Computed values

Crystal  Symmetry  Theory  Cell volume per atom [Å^3/atom]  lab value
Li₂BaMg₂Si₂  R3̄m, No. 166  r2SCAN+rVV10  22  volume 22.52 Å³/atom (293 K, diffraction)
trigonal Mg₃Bi₂  -  DFT-r2SCAN  28  -
RbTlBi₂S₄  R3̄m, No. 166  DFT-r2SCAN  28  -
Mg₃SbCl₃  Pm3̄m, No. 221  r2SCAN+rVV10  23  -
KICl2  Pbca  r2SCAN+rVV10  32  KICl2 (P21/c): volume 33.47 Å³/atom (diffraction)
BaAuSn₃  P4/nmm, No. 129  DFT-r2SCAN  29  BaAuSn3 (I4mm): volume 27.75 Å³/atom (293 K, diffraction)
Zr₃Sb  I4̄, No. 82  DFT-PBEsol  22  -
Ba3MgTe2F4  I-4m2  DFT-r2SCAN  26  -
Li₆Co₇Al₁₆  Fm3̄m, No. 225  DFT-PBEsol  14  -
AgInTeS  I2₁2₁2₁, No. 24  r2SCAN+rVV10  28  -
LiY3SiS7  P63  r2SCAN+rVV10  20  -
Ti2NbIn  P4/mmm  DFT-r2SCAN  18  -
Ag2SiF6  Fm-3m  vdW-DF-cx  13  -
K₃CuI₄  I4̄3m, No. 217  r2SCAN+rVV10  36  -
ThPd₂B₂C  I4/mmm, No. 139  DFT-r2SCAN  13  -
La₃BiO₄Br₄  Pmm2, No. 25  r2SCAN+rVV10  21  -
1H-CaAlSi  -  BEEF-vdW  22  -
Cs₂LiRhF₆  P3̄m1, No. 164  r2SCAN+rVV10  17  -
Pt₄Be₃  P4/mmm, No. 123  DFT-r2SCAN  12  -
L12 ZrPt₃  Pm3̄m, No. 221  DFT-r2SCAN  16  volume 15.88 Å³/atom (diffraction)
ScAlCO  P6₃mc, No. 186  DFT-r2SCAN  12  ScAlCO (R-3m): volume 11.55 Å³/atom (293 K, diffraction)
RbLiSnO₂  C2/m, No. 12  optB86b-vdW  19  -
Na₃LiBe₂F₈  P2₁/c, No. 14  DFT-r2SCAN  11  -
Bi₅CuS₈  C2/m, No. 12  r2SCAN+rVV10  24  -